First-principles data

Task: estimate the DFT-LDA result for Cs2NiBr5 [I4mm].
Answer: net spin moment 0.12 μ_B/atom

Task: estimate the AM05 result for Nb3CrRu4 [Im-3m].
Answer: net spin moment 0.47 μ_B/atom

Q: What does GGA-PBEsol give for Cr3WSb8 [P422] (under biaxial strain of -1.2% in the (110) plane)?
A: The net spin moment is 0.55 μ_B/atom.

Q: What does BEEF-vdW give for BaMn2Bi2 [I4/mmm]?
A: The net spin moment is 0.00 μ_B/atom.

Q: What does r²SCAN give for PdFeOTe [P4/nmm] (1.5 GPa) (remark: doubtful: it relaxed to a cell whose proportions differ from the given one's by over 8%)?
A: The net spin moment is 1.07 μ_B/atom.

Q: What does r²SCAN give for CaInVF6 [P312]?
A: The net spin moment is 0.22 μ_B/atom.

Task: estimate the GGA-PBEsol result for WRuCoNi [Pmmm].
Answer: net spin moment 0.17 μ_B/atom

Q: What does r²SCAN give for VS2 [Pa-3]?
A: The net spin moment is 1.00 μ_B/atom.

Task: estimate the r²SCAN result for OsAlO4 [P21/c].
Answer: net spin moment 0.18 μ_B/atom

Task: estimate the r2SCAN+SOC result for L12 Fe3Ge.
Answer: net spin moment 1.95 μ_B/atom
In the lab, Fe3Ge (Pm-3m) shows a net moment of 1.65 μB/atom (by magnetisation measurements).

Q: What does HSE06+D3(BJ) give for V2PtS4Se2 [C2/m]?
A: The net spin moment is 0.26 μ_B/atom.

Task: estimate the HISS result for CoPdNi2 [R3m] (+2.4% biaxial strain in the (0001) plane, other dimensions held) (remark: doubtful: the cell isn't fully relaxed).
Answer: net spin moment 1.01 μ_B/atom

Task: estimate the GGA-PBEsol result for NbVF6 [I4/mmm] (under biaxial strain of +3% in the (001) plane).
Answer: net spin moment 0.00 μ_B/atom

Q: What does r²SCAN give for NiIn2 [Fm-3m] (same cell size and shape as PdIn2)?
A: The net spin moment is 0.00 μ_B/atom.

Q: What does r²SCAN give for D019 Fe3Sn [P63/mmc] (+5.4% shear strain between [11-20] and [0001])?
A: The net spin moment is 2.00 μ_B/atom.
Measurements on Fe3Sn (P63/mmc) find a net moment of 1.7 μB/atom (at 2 K, by SQUID magnetometry, on a single crystal).

Q: What does r²SCAN give for Mn3Ga2Al [Cmmm] (+1.5% shear deformation between [010] and [001])?
A: The net spin moment is 1.40 μ_B/atom.